{"formula": "Si2GeSn", "sg": "R3m", "case": "(11-20) surface, H-terminated 4.1 Å slab", "xc": "DFT-LDA", "ionization energy [eV]": 5.00}
{"formula": "Hg2SeTe", "sg": "P3m1", "case": "(11-20) surface, 4.4-Å-thick slab", "xc": "DFT-LDA", "ionization energy [eV]": 5.42}
{"formula": "In3GaTe2Se2", "sg": "Cm", "case": "sheet, 1 layer", "xc": "PBE+D3(BJ)", "remark": "doubtful", "ionization energy [eV]": 5.53}
{"formula": "zirconium nitride chloride", "sg": "R-3m", "case": "atomically thin sheet, 2 ML", "xc": "rev-vdW-DF2", "ionization energy [eV]": 6.79}
{"formula": "SnSiO4", "case": "film, in (010) orientation,, approximately 10 Å in thickness, {110}-oriented with respect to the parent tetragonal axes", "xc": "GGA-PBE", "ionization energy [eV]": 6.99}
{"formula": "GaIn2N3", "sg": "P3m1", "case": "(11-20) surface, 5.1-Å-thick slab", "xc": "GGA-PBE", "ionization energy [eV]": 5.09}
{"formula": "α-cesium chloride", "case": "(110) surface, 11.5-Å-thick slab", "xc": "HSE06@PBE", "ionization energy [eV]": 6.43, "experiment": "CsCl (Pm-3m): ionisation energy = 7.71 eV (photoelectric threshold)"}
{"formula": "CaAgAs", "sg": "P63/mmc", "case": "(11-20) surface, 11.1 Å film", "xc": "TPSS", "ionization energy [eV]": 4.01}
{"formula": "Zn4CdMgO6", "sg": "Cm", "case": "(010) surface, 10.0-Å-thick slab", "xc": "vdW-DF-cx", "ionization energy [eV]": 6.40}
{"formula": "diamond (carbon)", "case": "(111) surface, H-terminated 12.3 Å slab", "xc": "HSE06@PBE", "ionization energy [eV]": 4.10}
{"formula": "WS2", "sg": "P63/mmc", "case": "sheet, 1 layer", "xc": "rev-vdW-DF2", "ionization energy [eV]": 5.91, "experiment": "WS2 (R3m): ionisation energy = 5.74 eV (film, 1 layer)"}
{"formula": "GaAlO3", "case": "(0001) film, about 9 Å thick", "xc": "r2SCAN meta-GGA", "ionization energy [eV]": 6.88}
{"formula": "Zn3SO2", "sg": "Cmc21", "case": "(110) surface, 5.1 Å film", "xc": "r2SCAN meta-GGA", "ionization energy [eV]": 6.51}
{"formula": "GeBiSbSe4", "sg": "R3m", "case": "atomically thin sheet, 1 monolayer", "xc": "DFT-LDA", "remark": "doubtful", "ionization energy [eV]": 5.83}
{"formula": "Zn4HgSe3Te2", "sg": "R3m", "case": "(11-20) surface, 8.3-Å-thick slab", "xc": "GGA-PBE", "ionization energy [eV]": 5.30}
{"formula": "Ca2SrPBi", "case": "film, in (110) orientation,, thickness: approx. 9 Å, indexing: ordered cell, substitution: Sb for outermost Bi", "xc": "revPBE+D3(BJ)", "ionization energy [eV]": 3.50}
{"formula": "wurtzite cadmium selenide", "sg": "P63mc", "case": "(10-10) surface, 11.2-Å-thick slab", "xc": "PBE+D3(BJ)", "ionization energy [eV]": 5.66, "experiment": "CdSe (P63mc): ionisation energy = 6.65 eV"}
{"formula": "cubic boron phosphide", "case": "(110) surface, 11.2-Å-thick slab", "xc": "GGA-PBE", "ionization energy [eV]": 5.53}
{"formula": "alpha-lithium gallium oxide", "sg": "R-3m", "case": "(11-20) surface, 5.8-Å-thick slab", "xc": "GGA-PBEsol", "ionization energy [eV]": 6.06}
{"formula": "In2PBr", "sg": "Pmn21", "case": "atomically thin sheet, 2 ML", "xc": "HSE06@PBE", "remark": "doubtful: the k-points may have missed a band edge, or a crossing of bands", "ionization energy [eV]": 5.94}
{"formula": "BAlN2", "sg": "Pmn21", "case": "(100) surface, 9.9-Å-thick slab", "xc": "PBE0@PBE", "ionization energy [eV]": 6.35}
{"formula": "AgP2BiSe6", "sg": "R-3", "case": "atomically thin sheet, 3 ML", "xc": "DFT-LDA", "remark": "doubtful", "ionization energy [eV]": 5.75}
{"formula": "Mg2SnS3", "sg": "Immm", "case": "(010) surface, 8.2 Å film", "xc": "GGA-PBEsol", "ionization energy [eV]": 4.41}
{"formula": "cubic rubidium tetrahydroborate", "sg": "F-43m", "case": "(001) surface, 10.4-Å-thick slab", "xc": "PBE+D3", "ionization energy [eV]": 6.55}